At the DFT (PBE) level, Fe3Co2Ni (Cmmm) (-1.5% uniaxial strain along [010]) shows an average volume per atom of 11.4 Å³ per atom.
According to PBE+D3(BJ), Mn₂Sb₂Te₅ (#164) (-0.75% uniaxial strain along [11-20]) has an average volume per atom of 27.4 Å³ per atom.
According to SevenNet-l3i5 (machine-learned potential), Mg₄ZrHfO₈ (#12) has an average volume per atom of 12.1 Å³ per atom.
At the r2SCAN meta-GGA level, ordered Zr₀.₂₅Ti₀.₇₅Si₂ (#38) (+1.5% uniaxial strain along [100]) shows an average volume per atom of 15.0 Å³ per atom.
Experimentally, LaS (Fm-3m) at ambient pressure has a volume of 25.08 Å³/atom (diffraction). At the PET-OMat-S (machine-learned potential) level, rock-salt LaS (Fm-3m) (at 6 GPa) shows an average volume per atom of 23.7 Å³ per atom.
At the DFT (PBEsol) level, TaSi (Cmmm) shows an average volume per atom of 15.4 Å³ per atom.
According to PBE+D3(BJ), MgSeO (R3) has an average volume per atom of 14.6 Å³ per atom.
At the SevenNet-0 (machine-learned potential) level, MgZrO₃ (#8) shows an average volume per atom of 12.5 Å³ per atom.
According to PBE+U, Cu₆MnO₄ (#137) has an average volume per atom of 12.6 Å³ per atom.
According to DFT (PBE), ordered TiSi₀.₇₅Ge₀.₂₅ (#65) has an average volume per atom of 15.2 Å³ per atom.
According to DFT (PBEsol), Sn₂CGe (#8) has an average volume per atom of 21.5 Å³ per atom.
At the r2SCAN meta-GGA level, Ca₃HfTiO₇ (#107) shows an average volume per atom of 13.0 Å³ per atom.
Experimentally, HfN (Fm-3m) has a volume of 11.53 Å³/atom (diffraction). At the MS2 level, rock-salt HfN (Fm-3m) shows an average volume per atom of 11.4 Å³ per atom.
As measured, unstrained LiBO2 (P21/c) has a volume of 9.26 Å³/atom (diffraction). At the DFT (PBEsol) level, LiBO₂ (#14) (-1.5% biaxial strain in the (001) plane) shows an average volume per atom of 9.3 Å³ per atom.
At the DFT (PBE) level, TiNbMo2N4 (Cm) shows an average volume per atom of 10.3 Å³ per atom.
According to PET-OMat-S+D3(BJ) (machine-learned potential), In₅GaP₆ (#6) (-3% uniaxial strain along [010]) has an average volume per atom of 24.3 Å³ per atom.
In experiments on NiTe (P63/mmc), the volume is 18.15 Å³/atom (diffraction). At the DFT (PBEsol) level, hexagonal NiTe shows an average volume per atom of 17.7 Å³ per atom.
As measured, AuZn (Pm-3m) has a volume of 15.48 Å³/atom (diffraction). At the DFT (PBEsol) level, β′-AuZn shows an average volume per atom of 15.3 Å³ per atom.
According to PBE+D3, ordered GaTe₀.₂₅Se₀.₇₅ (#156) has an average volume per atom of 26.8 Å³ per atom.
At the DFT-LDA level, Zr₆Al₂CO (#12) (+1.2% biaxial strain in the (001) plane) shows an average volume per atom of 17.1 Å³ per atom.
According to DFT (PBEsol), B2 CaCd (Pm-3m) has an average volume per atom of 26.9 Å³ per atom.
When unstrained YTaO4 (P2/c) is measured, the volume is 12.25 Å³/atom (diffraction). According to r2SCAN meta-GGA, YTaO4 (I-4m2) (+2.4% biaxial strain in the (001) plane) has an average volume per atom of 15.0 Å³ per atom.
At the GFN1-xTB (tight binding) level, Nb₇V (#10) (+0.8% uniaxial strain along [010]) shows an average volume per atom of 17.7 Å³ per atom.
At the PET-OMat-S+D3(BJ) (machine-learned potential) level, Sn3Ge3N8 (Pm) (-3% biaxial strain in the (001) plane) shows an average volume per atom of 13.8 Å³ per atom.
At the CHGNet 0.3.0 (machine-learned potential) level, Co₂RuO₄ (#74) (-2% uniaxial strain along [010]) shows an average volume per atom of 10.4 Å³ per atom.
At the SevenNet-0 (machine-learned potential) level, GaSn (#166) (remark: doubtful: it relaxed to a cell whose proportions differ from the given one's by over 8%) shows an average volume per atom of 24.3 Å³ per atom.
According to PET-MAD-S 1.6 (machine-learned potential), In₂Al₅BN₈ (#156) (at 1.5 GPa) has an average volume per atom of 11.0 Å³ per atom.
According to r2SCAN meta-GGA, ZnCdGeSiO₆ (#146) has an average volume per atom of 10.2 Å³ per atom.
At the DFT (PBEsol) level, ordered W₀.₂₅Mo₀.₇₅N (#186) (-2% biaxial strain in the (0001) plane) shows an average volume per atom of 9.6 Å³ per atom.
According to r2SCAN meta-GGA, ordered In₀.₅Ga₀.₅As (#8) (Cm order with 44% unlike pairs) has an average volume per atom of 25.6 Å³ per atom.
At the DFT (PBEsol) level, MgCdZn₄O₆ (#156) (+1.5% uniaxial strain along [1-100]) shows an average volume per atom of 12.6 Å³ per atom.
At the DFT (PBEsol) level, ordered Sn₀.₁₂₅Ge₀.₆₂₅Si₀.₂₅ (#156) (-1.5% uniaxial strain along [0001]) shows an average volume per atom of 23.1 Å³ per atom.